tetragonal Sr2Li2CoO2S2 (space group I4/mmm, No. 139) / MACE-MPA-0 (machine-learned potential) (remark: doubtful: it relaxed to a cell whose proportions differ from the given one's by over 8%; without LO-TO splitting) / highest-frequency Γ mode without LO–TO splitting 489 cm-1
tetragonal InSb (space group P4/nmm, No. 129) / DFT-LDA (remark: without LO-TO splitting) / highest-frequency Γ mode without LO–TO splitting 149 cm-1 [observed: InSb (zincblende, F-43m): highest zone-centre phonon = 179.6 cm⁻¹ (300 K, polarized micro-Raman)]
monoclinic Cu2Ga2TeSe3 (space group C2, No. 5) / r2SCAN meta-GGA / bulk modulus B_0 63 GPa
rhombohedral PbSi3Ge4 (space group R3m, No. 160) / PET-MAD-S 1.6 (machine-learned potential) (remark: without LO-TO splitting) / highest-frequency Γ mode without LO–TO splitting 398 cm-1